Simulation summary

* Rb2CuCl4 (Cmce): GGA-PBE average volume per atom 30.2 Å³ per atom [measured: volume = 28.70 Å³/atom (diffraction)]
* RhGe (Pnma): HSE average volume per atom 14.8 Å³ per atom [measured: volume = 15.01 Å³/atom (diffraction)]
* rhombohedral S (R-3): vdW-DF2 average volume per atom 26.6 Å³ per atom [measured: volume = 23.56 Å³/atom (183 K, diffraction)]
* Bi2I4O13 (P212121): r2SCAN+D3 average volume per atom 15.6 Å³ per atom [measured: volume = 15.62 Å³/atom (163 K, diffraction)]